When Ba2 Co1 O3 (space group Immm) is calculated with hybrid DFT (HSE06), the calculated min. direct gap is 2.53 eV.

When Na6ScTa3Si6O24 (space group P1) is calculated with hybrid DFT (HSE06), the calculated min. direct gap is 5.57 eV.

We ran r2SCAN0 on B4 O7 Sr1 (space group Pmn21) and found that its calculated min. direct gap is 10.88 eV, its density is 4.08 g/cc and its energy relative to competing phases is -31 meV atom⁻¹. When it is measured, the density is 4.01 g/cm³ (orthorhombic, single crystal).

We ran hybrid DFT (HSE06) on Ba1 Ca2 O9 Si3 (space group P-1) and found that its calculated min. direct gap is 6.58 eV.

When Sb2 Sn1 Te4 (space group R-3m) is calculated with hybrid DFT (HSE06), the calculated min. direct gap is 0.25 eV.

We ran hybrid DFT (HSE06) on O6 Ru2 Sr1 (space group P-31m) and found that its calculated min. direct gap is 2.48 eV. In the lab, O6 Ru2 Sr1 (P-31m) shows a band gap of 0.4 eV (single crystal, 10 K, Ru L3 RIXS).

When Cr1 F1 O4 Y1 (space group C2/m) is calculated with hybrid DFT (HSE06), the calculated min. direct gap is 3.96 eV.

We ran hybrid DFT (HSE06) on Al2 Ca1 O4 (space group P21) and found that its calculated min. direct gap is 6.17 eV.

When Ag1 Ca1 O4 P1 (space group Cmcm) is calculated with hybrid DFT (HSE06), the calculated min. direct gap is 4.77 eV and the calculated Eg (with SOC) is 3.76 eV.

We ran hybrid DFT (HSE06) on Na4Hf5O12 (space group P-3m1) and found that its calculated min. direct gap is 3.94 eV and its calculated Eg (with SOC) is 3.94 eV.

We ran hybrid DFT (HSE06) on Ge1 Se2 (space group Fdd2) and found that its calculated min. direct gap is 2.53 eV. In experiments on Ge1 Se2 (P21/c), the band gap is 2.74 eV (at an unstated temperature).

When Er1 Ga1 O3 (space group P63cm) is calculated with r2SCANh (remark: 4f levels left out), the calculated min. direct gap is 4.61 eV.